Computed values

- Pd8Zn3 [C2/m]: DFT (r2SCAN) V/N 14.6 Å3/atom
- hexagonal NbMoSeTe$_3$ [P$\bar{6}$m2], -1.5% axial strain in the [1$\bar{1}$00] direction: r2SCAN+rVV10 cell length a 3.524 Å, unit cell dimension c 27.59 Å, density 7.214 g/cm3, average nearest-neighbor distance ⟨d$_{NN}$⟩ 2.702 Å, shortest Nb–neighbor distance in the first coordination shell 2.611 Å, longest Nb bond length in the first coordination shell 2.782 Å
- NaCl-type cerium nitride, +1% (111) biaxial strain: MACE-MPA-0 (machine-learned potential) V/N 16.3 Å3/atom [measured: unstrained CeN (Fm-3m): volume 15.73 Å³/atom (diffraction)]
- Cd4STe3 [P3m1]: WC (remark: doubtful: it includes the strain energy of another functional's geometry) formation energy -0.41 eV per atom
- rhombohedral CsBiSSe [R3m], -1.6% (0001) biaxial strain: DD-r2SCANH calculated electronic band gap 2.20 eV
- rhombohedral PAt$_3$ [R$\bar{3}$]: PET-MAD-S 1.6+D3(BJ) (machine-learned potential) (remark: doubtful: it relaxed to a cell whose proportions differ from the given one's by over 8%) Hill-averaged shear modulus G$_H$ 5.97 GPa, Hill Young's modulus E$_H$ 14.48 GPa, elastic stiffness constant C$_{11}$ 19.28 GPa, elastic stiffness constant C$_{12}$ 4.50 GPa, elastic stiffness constant C$_{13}$ 3.38 GPa, elastic stiffness constant C$_{33}$ 15.25 GPa
- MgAl10O16 [R3m], +0.8% uniaxial strain along [1-100]: hybrid DFT (HSE06) calculated lowest direct bandgap 6.665 eV, ΔE vs. the undeformed cell 0.540 meV atom⁻¹, σ (uniaxial, tension positive) 2.601 GPa
- monoclinic Ti$_3$Pt$_2$NiSi$_3$ [Cm]: DFT (PBEsol) V/N 15.8 Å3/atom
- rhombohedral Cr$_3$Mo$_3$Si$_2$ [R$\bar{3}$], +2% axial strain in the [1$\bar{1}$00] direction: CHGNet 0.3.0 (machine-learned potential) ΔE vs. the undeformed cell 2.419 meV atom⁻¹, σ (uniaxial, tension positive) 2.800 GPa
- trigonal TiPt$_2$S$_2$Se$_4$ [P$\bar{3}$m1], +1% (0001) biaxial strain: DFT (LDA) calculated electronic band gap 0.00 eV
- InAsSTe2 [Imm2]: MACE-MPA-0 (machine-learned potential) V/N 28.6 Å3/atom
- orthorhombic Ca$_2$MnO$_3$ [Immm]: WC calculated electronic band gap 1.73 eV
- trigonal CoAu$_2$SnIn [P3m1], NM calculation: DFT (r2SCAN) DOS within ~0.4 eV of E$_F$ 0.701 states/eV per atom
- coesite (silica), -1.6% axial strain in the [001] direction: BKS (force field) V/N 11.5 Å3/atom [measured: unstrained SiO2 (C2/c): volume 12.71 Å³/atom (diffraction)]
- hexagonal CoPdS$_2$ [P$\bar{6}$m2]: RPA@r2SCAN formation energy -0.19 eV per atom
- YNi3 [R-3m]: DFT (r2SCAN) V/N 14.1 Å3/atom [measured: volume 14.57 Å³/atom (diffraction)]
- monoclinic C$_{10}$H$_8$Br$_2$Fe [P2$_1$], external pressure of 1 GPa: r2SCAN+D3(BJ) (remark: without LO-TO splitting) highest Γ-point phonon frequency 3260 cm-1 [measured: C10H8Br2Fe (P21) at ambient pressure: highest zone-centre phonon 3110 cm⁻¹ (powder, 295 K, FTIR in KBr pellet)]
- C12H12N2O2 [P-1], at 3 GPa: r2SCAN+D3(BJ) directionally averaged hole effective mass (harmonic mean) 2.648 mₑ
- cubic K$_2$CaPbBr$_6$ [Fm$\bar{3}$m]: SCAN strong-absorption edge at α = 10 × 10⁴ cm⁻¹ 4.382 eV, reflectivity R(λ = 589 nm) 9.464 %, refractive index at 589 nm 1.889, absorption index k at 589 nm 0.000, refractive index at 193 nm 1.595, absorption index k at 193 nm 1.363
- NaLa2TlTe4 [P2/m]: DFT (PBEsol) calculated electronic band gap 0.86 eV
- Au4Mg3 [Immm], on the lattice of Au4Ag3: hybrid DFT (HSE06) calculated electronic band gap 0.00 eV
- CrRu3 [Pmm2]: MS-PBEl V/N 13.0 Å3/atom
- tetragonal NpAu$_2$Ge$_2$ [I4/mmm]: hybrid DFT (HSE06) (remark: not the ground state) DOS within ~0.2 eV of E$_F$ 0.654 states/eV per atom, spin polarization ratio near the Fermi energy 73.45 %, largest on-site spin moment 3.875 μ_B
- monoclinic C$_8$H$_{10}$Se$_4$ [P2$_1$]: rVV10 calculated lowest direct bandgap 1.316 eV